Simulation summary

DFT (r2SCAN) gives ordered Hg₀.₅Zn₀.₅S [P3m1] (external pressure of 1 GPa) a hole conductivity effective mass (directional harmonic mean) of 0.311 m_0.

MACE-MPA-0 (machine-learned potential) gives AlCuCo [I4mm] a Voigt–Reuss–Hill shear modulus of 64.19 GPa, a Young's modulus (Voigt–Reuss–Hill average) of 168.7 GPa, an elastic stiffness c11 of 188.3 GPa, an elastic stiffness c12 of 135.7 GPa, an elastic stiffness c13 of 131.5 GPa and an elastic stiffness c33 of 184.9 GPa.

DFT (LDA) gives ScY₂BN₄ [Cm] a formation energy per atom of -1.55 eV atom⁻¹.

Measurements on Tl3AsS3 (R3m) at ambient pressure find a volume of 26.41 Å³/atom (diffraction). DFT-PBE predicts that ellisite (Tl₃AsS₃) (external pressure of 6 GPa) has a volume of 23.7 A^3/atom.

Measurements on Rh3Hf (Pm-3m) at ambient pressure find a volume of 14.96 Å³/atom (diffraction). PET-OMat-S (machine-learned potential) predicts that Rh₃Hf [Pm3̄m] (external pressure of 10 GPa) has a volume of 14.6 A^3/atom.

PBEsol+U predicts that AgBF₄ [Cmcm] has a calculated minimum direct energy gap of 3.239 eV.

DFT (r2SCAN) predicts that ordered Ge₀.₅Sn₀.₅O₂ [P2₁] (remark: doubtful: it includes the strain energy of another functional's geometry) has a formation energy per atom of -1.58 eV atom⁻¹.

rev-vdW-DF2 predicts that MoSSe [P6̄m2] (applied [11̄00]–[0001] shear of +6.75%) has a strain-induced change in total energy of 3.785 meV per atom and a shear component of the stress tensor of 0.604 GPa.

r²SCAN+D3(BJ) gives ReSTe [R3m] ((0001)-plane biaxial strain: +1%) a N(E) within ~0.2 eV of E_F of 0.792 states/eV per atom, a mean Fermi velocity ⟨v_F⟩ of 2.898 10⁵ m/s, a strain-induced change in total energy of 1.459 meV per atom and a mean in-plane normal stress in the tension-positive convention of 1.042 GPa.

GFN1-xTB (tight binding) predicts that Al₂GaP₃ [Cc] ((010)-plane biaxial strain: +1.2%) has a volume of 22.1 A^3/atom.

DFT-PBEsol gives TiZrHf₂O₈ [Pmm2] (external pressure of 1.5 GPa) a calculated minimum direct energy gap of 2.875 eV.

DFT (r2SCAN) predicts that LiLaTi2O6 [P4/mmm] (remark: doubtful) has a hole conductivity effective mass (directional harmonic mean) of 1.230 m_0.

DFT-PBEsol predicts that Ti₂PbCaO₆ [P4/mmm] (external pressure of 4 GPa) has a calculated minimum direct energy gap of 1.506 eV.

r²SCAN+rVV10 predicts that AgW₃Ta [Cm] (under uniaxial strain of -2% in the [001] direction) (remark: doubtful: the average over energy may be far from the value at the Fermi level itself, and can even change the other way) has a N(E) within ~0.2 eV of E_F of 0.624 states/eV per atom.

PET-MAD-S 1.6 (machine-learned potential) predicts that ordered Ge₀.₁₂₅Si₀.₈₇₅ [Cm] has a volume of 20.5 A^3/atom.

SCAN gives BiS₂ [C2/m] (under uniaxial strain of +1.6% in the [100] direction) (remark: doubtful) a hole conductivity effective mass (directional harmonic mean) of 0.416 m_0.

rev-vdW-DF2 predicts that ordered Sn₀.₅Ge₀.₅O [Cmc2₁] has a hole conductivity effective mass (directional harmonic mean) of 1.011 m_0.

DFT-PBEsol gives anatase HfO₂ an energy relative to the fluorite phase of -30.24 meV per atom.

MACE-MPA-0 (machine-learned potential) predicts that HfSnO4 [P21/c] has an energy difference ΔE with respect to the P4̄m2 phase of -78.64 meV per atom.

DFT-PBE predicts that ordered Hf₀.₅Zr₀.₅O₂ [P4̄m2] ((001)-plane biaxial strain: +3.6%) has a unit cell dimension a of 3.742 Å, a lattice constant c of 5.198 Å, a calculated density of 7.614 g/cm3, an average nearest-neighbor distance of 2.111 Å, a minimum first-shell coordination distance d_min of Zr of 2.114 Å and a largest Zr–ligand distance in the first coordination shell of 2.114 Å.

When Cu (Fm-3m) is measured, the shear modulus is 45 GPa (fcc), the Young's modulus is 120 GPa (293 K, soft), the C11 is 168.3 GPa (single crystal, 298 K), the C12 is 123 GPa (fcc, single crystal, 298 K), the C44 is 75.4 GPa (fcc) and the Poisson's ratio is 0.34 (polycrystal, 295 K). MEAM (force field) predicts that Cu [Fm3̄m] has a Voigt–Reuss–Hill shear modulus of 51.49 GPa, a Young's modulus (Voigt–Reuss–Hill average) of 137.8 GPa, an elastic stiffness c11 of 176.3 GPa, an elastic stiffness c12 of 125.2 GPa, an elastic stiffness c44 of 82.02 GPa and an isotropic Poisson ratio (VRH) of 0.339.

revPBE gives Pb₂BiLiO₆ [P4/mmm] (remark: doubtful) a N(E) within ~0.2 eV of E_F of 0.101 states/eV per atom.

When TiMnO3 (R-3) is measured, the density is 4.605 g/cm³ (pyrophanite, ilmenite type, 298 K, X-ray diffraction) and a = 5.155, c = 14.18 Å (pyrophanite, ilmenite type, 298 K, X-ray diffraction). DFT-PBEsol gives TiMnO₃-I a calculated density of 4.775 g/cm3, an average nearest-neighbor distance of 1.921 Å, a unit cell dimension a of 5.077 Å, a lattice constant c of 14.09 Å and an average Ti-site bond length (6 nearest neighbors) of 1.985 Å.

SCAN gives Ga₂MoSc [Pmm2] a N(E) within ~0.2 eV of E_F of 0.596 states/eV per atom and a mean Fermi velocity ⟨v_F⟩ of 3.391 10⁵ m/s.

In the lab, Ni (Fm-3m) shows a volume of 10.94 Å³/atom (diffraction). DFT-PBE gives Ni [Fm3̄m] a volume of 10.9 A^3/atom.

PET-OMat-S+D3(BJ) (machine-learned potential) predicts that ordered In₀.₅Ga₀.₅S [P3m1] has a Voigt–Reuss–Hill shear modulus of 19.79 GPa, a Young's modulus (Voigt–Reuss–Hill average) of 49.38 GPa, an elastic stiffness c11 of 90.04 GPa, an elastic stiffness c12 of 26.12 GPa, an elastic stiffness c13 of 10.64 GPa and an elastic stiffness c33 of 42.96 GPa.

PET-OMAD-S (machine-learned potential) gives Au2In3Sn [R3m] a Voigt–Reuss–Hill shear modulus of 12.12 GPa, a Young's modulus (Voigt–Reuss–Hill average) of 34.31 GPa, an elastic stiffness c11 of 83.55 GPa, an elastic stiffness c12 of 59.60 GPa, an elastic stiffness c13 of 59.76 GPa and an elastic stiffness c33 of 83.70 GPa.

DFT (r2SCAN) gives CdTlI₃ [Cmcm] (at the lattice parameters of TlGeI₃) an average nearest-neighbor distance of 3.097 Å and an average Cd-site bond length (6 nearest neighbors) of 3.014 Å.

DFT (LDA) predicts that PdCs₂F₄ [I4/mmm] has a N(E) within ~0.2 eV of E_F of 0.234 states/eV per atom.

PET-OMAD-S (machine-learned potential) predicts that MoW₂Nb [Imm2] (applied [001]–[100] shear of +3.6%) has a strain-induced change in total energy of 5.547 meV per atom and a shear component of the stress tensor of 3.113 GPa.

DFT-PBEsol gives NbLaBa₂O₆ [C2/m] ((001)-plane biaxial strain: -3%) a strain-induced change in total energy of 16.32 meV per atom and a mean in-plane normal stress in the tension-positive convention of -5.480 GPa.

DFT-PBE gives NbTaLi₂O₆ [P4/m] a unit cell dimension a of 5.420 Å, a lattice constant c of 3.940 Å, a calculated density of 5.506 g/cm3 and an average nearest-neighbor distance of 2.064 Å.